When alpha-zinc phosphide (uniaxial strain ∥ [100]: +1.6%) is calculated with SevenNet-l3i5 (machine-learned potential), the cell volume per atom is 19 Å³ per atom. In experiments on unstrained Zn3P2 (P42/nmc), the volume is 18.59 Å³/atom (diffraction).

When Sn2PbSi (space group R3m) is calculated with DFT (PBE) (remark: doubtful: it includes the strain energy of another functional's geometry), the ΔHf is 0.2 eV per atom.

When ordered Sn0.25Si0.25Ge0.5 (space group P-4m2) is calculated with HSEsol, the calculated bandgap energy is 0.4 eV.

When gamma-germanium monotelluride is calculated with LDA+SOC, the calculated bandgap energy is 0.4 eV. When GeTe (amorphous) is measured, the optical gap is 0.7 eV (298 K, Tauc extrapolation, optical absorption).

We ran MACE-MPA-0 (machine-learned potential) on the Co-Ag-Cu compound Co5Ag2Cu (space group P3m1) and found that its ΔHf is 0.3 eV per atom.

When Fe (iron) (space group I4/mmm) (-1.2% (110) biaxial strain) is calculated with MEAM (force field), the highest Γ-point phonon frequency of the simulation cell is 248.7 cm^-1, the strain energy is 4.185 meV per atom and the mean in-plane stress (negative in compression) is -4.322 GPa.

When HfGeSi2O8 (space group P2/m) is calculated with DFT (PBEsol), the electron effective mass is 0.57 m_0.

We ran DFT (PBE) on PbSb2O6 (space group R-3m) (remark: doubtful) and found that its directionally averaged hole effective mass (harmonic mean) is 2.716 m_0.

When AlAg (space group C2/m) (-0.5% biaxial strain in the (100) plane) is calculated with DFT (PBE), the cell volume per atom is 17 Å³ per atom. In experiments on unstrained AlAg (R-3m), the volume is 17.18 Å³/atom (diffraction).

We ran HSE06 hybrid DFT on CuBiPCl (space group Pmn2_1) and found that its calculated minimum direct band gap is 1.326 eV.

We ran DFT-LDA on GeSiCSn (space group P3m1) and found that its ΔHf is 0.2 eV per atom.

We ran DFT (PBE) on ordered PbS0.5Se0.5 (space group P4/mmm) (-1.2% (001) biaxial strain) and found that its a-axis length is 4.275 Å, its unit cell dimension c is 6.133 Å, its ρ_calc is 7.785 g/cm3, its average nearest-neighbor distance is 3.023 Å, its shortest Pb–neighbor distance in the first coordination shell is 3.023 Å and its first-shell Pb bond distance (max.) is 3.066 Å.

We ran DFT (PBE) on Y2Fe12P7 (yttrium iron phosphide) (space group P-3) and found that its ΔHf is -0.7 eV per atom.

We ran DFT-LDA on the Rh-Ni-Cu compound RhNiCu (space group I4mm) (+2% biaxial strain in (001), no Poisson relaxation) and found that its mean density of states in a window of roughly ±0.2 eV centred on EF is 1.588 states/eV per atom, its average Fermi velocity is 2.280 10⁵ m/s, its spin polarisation near the Fermi level is -24.60 % and its maximum site-projected spin moment is 0.521 μ_B.

We ran r2SCAN meta-GGA on NiCuBC (space group Amm2) and found that its mean density of states in a window of roughly ±0.2 eV centred on EF is 0.336 states/eV per atom and its average Fermi velocity is 3.567 10⁵ m/s.

We ran PW91 on MnCo2Ge (manganese cobalt germanide) (space group Fm-3m) (lattice fixed to that of MnCo2Si) and found that its calculated bandgap energy is 0.0 eV. Measurements on unstrained MnCo2Ge (L21 Heusler, Fm-3m) find a band gap of 0 eV (metallic, no gap).

We ran r2SCAN meta-GGA on CuGaSiO4 (space group Cc) (+3% (001) biaxial strain) (remark: doubtful) and found that its directionally averaged hole effective mass (harmonic mean) is 3.881 m_0.

When ZrAuSiAs (space group P4/nmm) is calculated with DFT-LDA, the mean density of states in a window of roughly ±0.2 eV centred on EF is 0.220 states/eV per atom.

When ordered Mg0.8Cd0.2O (space group I4/m) is calculated with MACE-MPA-0 (machine-learned potential), the Voigt–Reuss–Hill shear modulus is 88.80 GPa, the Young's modulus E in the Hill approximation is 220.5 GPa, the elastic constant C11 is 244.9 GPa, the elastic constant C12 is 83.95 GPa, the elastic constant C13 is 97.32 GPa and the elastic constant C33 is 233.7 GPa.

We ran DFT (PBE) on SrCaSn2O6 (space group P4/mmm) and found that its elastic constant C33 is 285.3 GPa, its elastic constant C44 is 70.75 GPa, its Poisson's ratio (Voigt–Reuss–Hill average) is 0.260, its polycrystalline longitudinal elastic wave velocity vl is 6.770 km s⁻¹, its vt (polycrystal) is 3.858 km s⁻¹ and its Debye temperature (elastic) is 534.5 K.

When ZrHf2SSe5 (space group P3m1) (uniaxial strain ∥ [0001]: -0.5%) is calculated with r²SCAN+rVV10, the cell volume per atom is 25 Å³ per atom.

We ran DFT (PBEsol) on In4Al2Sb3As3 (space group Pmm2) and found that its ρ_calc is 5.186 g/cm3, its average nearest-neighbor distance is 2.633 Å, its a-axis length is 4.354 Å, its b lattice parameter is 4.389 Å, its unit cell dimension c is 18.49 Å and its average Sb-site bond length (4 nearest neighbors) is 2.741 Å.

We ran GFN1-xTB (tight binding) on ordered Zr0.25Ti0.75O2 (space group C222) (+1.6% (010) biaxial strain) and found that its strain energy is 3.397 meV per atom and its mean in-plane stress (negative in compression) is 3.116 GPa.

When ordered Zr0.5Hf0.5O2 (space group P-4m2) (+1% (001) biaxial strain) is calculated with HSE06@PBE, the calculated minimum direct band gap is 6.218 eV.